Computed values

crystal  space group  case  method  remark  result  experiment
manganese(II) aluminate spinel  -  -  r²SCAN+D4  -  m_spin(Mn) 3.94 μ_B  ordered moment 3.91 μB (cubic, for Mn, 4.2 K)
strontium diazide  Fddd  -  LDA  -  a-axis length 6.007 angstrom; unit cell dimension b 11.369 angstrom; lattice parameter c 11.301 angstrom  a = 6.12, b = 11.546, c = 11.826 Å (single crystal, single-crystal X-ray diffraction, on the paper's own axes)
Mg3(BO3)2  Pnnm  -  r2SCAN  -  formation energy per atom -2.88 eV per atom  -
Zr5Ge3  P6_3/mcm  -  BEEF-vdW, with its ensemble's spread  -  formation energy per atom -0.78 eV per atom  -
CuNb3O8  P2_1/c  -  HSE06  -  formation energy per atom -2.43 eV per atom  -
hexagonal close-packed zinc metal  -  -  optB88-vdW  -  average volume per atom 15.6 Å3/atom  volume 15.21 Å³/atom (diffraction)
K3Ta2AsSe11  Cc  -  r²SCAN+rVV10  -  formation energy per atom -0.84 eV per atom  -
alpha-tellurium(IV) oxide  P4_12_12  -  rVV10  -  a-axis length 4.918 angstrom; lattice parameter c 7.590 angstrom  a = 4.8 Å (tetragonal)
szomolnokite (FeSO4·H2O)  C2/c  -  HSEsol  -  isotropic modulus of rigidity 27.1 GPa; E_iso 69.5 GPa; isotropic transverse contraction ratio 0.283; elastic stiffness constant C11 140 GPa; elastic stiffness constant C12 62.6 GPa; elastic stiffness constant C13 35.6 GPa  -
NiSO4  Cmcm  -  RPBE  -  average volume per atom 11.7 Å3/atom  volume 10.68 Å³/atom (diffraction)
2H-WSe2  P63/mmc  -  PBEsol  -  average volume per atom 20.4 Å3/atom  volume 20.26 Å³/atom (diffraction)
CsCl-type YMg  -  -  revPBE  -  a-axis length 3.837 angstrom  a = 3.79 Å (CsCl type, 298 K)
Mn2Al3Si3O11(OH)3  P21/m  -  r²SCAN0  -  m_spin(Mn) 4.31 μ_B  -
Cs2MgSn3Se8  P2_12_12_1  -  r²SCAN+D3  -  theoretical E_gap 1.71 eV  band gap 1.92 eV (orthorhombic)
cotunnite-type plumbous bromide  Pnma  -  PET-OMat (a learned potential that was trained on PBE), at its own relaxed structure and not DFT's  in space group Cmce  average volume per atom 41.9 Å3/atom  volume 30.34 Å³/atom (diffraction)
LiSrBO3  P2_1/c  r2SCAN-optimized structure  mBJ  -  theoretical min. direct gap 7.19 eV  -
NaInO2  R-3m  -  PBE0  -  theoretical E_gap 4.31 eV  band gap 3.9 eV (powder)
CsSbS2  P2_1/c  -  optB88-vdW  -  formation energy per atom -0.85 eV per atom  -
CaMn2O4  Pbcm  -  vdW-DF3-opt2  -  average volume per atom 10.8 Å3/atom  volume 10.89 Å³/atom (293 K, diffraction)
manganese(II) niobate  Pbcn  -  PBEsol  -  static dielectric constant 28.3  static permittivity 20.9 (ceramic, at 6.8 GHz)
polydymite (trinickel tetrasulfide)  -  -  revPBE  -  average volume per atom 15.4 Å3/atom  volume 16.05 Å³/atom (diffraction)
Cu  Fm-3m  -  revPBE+D3  -  average volume per atom 11.0 Å3/atom  volume 11.58 Å³/atom (diffraction)
Tl2Te  C2/c  -  vdW-DF-cx  -  a-axis length 15.660 angstrom; unit cell dimension b 8.921 angstrom; lattice parameter c 31.049 angstrom; lattice angle β 100.75 degrees  -
Ba2SmInSe5  Cmc2_1  geometry optimized at the r²SCAN+rVV10 level  mBJ  4f levels left out  theoretical E_gap 1.87 eV  -
CsLu7Se11  Cmce  -  PBE  -  a-axis length 16.082 angstrom; unit cell dimension b 13.984 angstrom; lattice parameter c 19.708 angstrom  a = 15.849, b = 13.858, c = 19.509 Å (293 K, diffraction, on the paper's own axes)
K3Cr2P3S12  P2_1/c  -  HSE06  it relaxed far from the starting structure  a-axis length 10.025 angstrom; unit cell dimension b 12.767 angstrom; lattice parameter c 19.482 angstrom; lattice angle β 113.54 degrees  -
sodium iodide  Fm-3m  -  BEEF-vdW  -  long-wavelength transverse optical (TO) phonon frequency 110 1/cm  zone-centre TO phonon 117 cm⁻¹ (infrared reflectivity oscillator fit)
Nb2CAs MAX phase  P63/mmc  -  vdW-DF3-opt2  -  average volume per atom 14.3 Å3/atom  -
W5B21  P6_3/m  -  revPBE  -  compression modulus 276 GPa  -
tetragonal lead(II) titanate  P4mm  -  r²SCAN0  -  theoretical E_gap 4.08 eV  -
antifluorite sodium monoxide  -  -  r²SCAN+rVV10  -  a-axis length 5.477 angstrom  a = 5.55 Å (fluorite, X-ray diffraction)
zinc-blende copper monochloride  -  -  rVV10  -  long-wavelength transverse optical (TO) phonon frequency 137 1/cm  zone-centre TO phonon 181 cm⁻¹ (single crystal)